Calculated properties

Be6S5O in P31m / SevenNet-l3i5 (machine-learned potential) / volume 13 Å³/atom
monoclinic IMgSbSe₂ in C2/m, [100] axis strained uniaxially by -0.8% / MACE-MPA-0 (machine-learned potential) / volume 29 Å³/atom
cubic CuPd₆Pt in Fm3̄m / PBEsol / volume 14 Å³/atom
cubic Li₃Tl in Fm3̄m, at 3 GPa / LDA / volume 15 Å³/atom [expt.: Li3Tl (Fm-3m) at ambient pressure: volume 18.55 Å³/atom (diffraction)]